MoS4Zr, free-standing 2D crystal, +3.6% biaxial strain in its plane by DFT (PBEsol) -> conduction band minimum below the vacuum level 6.23 eV
In2PbP2 (space group Cmcm), +1.6% uniaxial strain along [100] by DFT (PBE) -> calculated electronic band gap 0.00 eV
FeNi (space group R-3m, #166), +1.5% biaxial strain in the (0001) plane by DFT (PBEsol) -> net spin moment 1.58 μ_B/atom [experimental value: unstrained Fe0.5Ni0.5 (alloy, Fm-3m): saturation moment per atom = 1.69 μB (experimental value quoted from Swartzendruber et al.)]
Au4C2Ge (space group R3m, #160) by rev-vdW-DF2 -> DOS near E_F (about ±0.2 eV) 0.440 states/eV per atom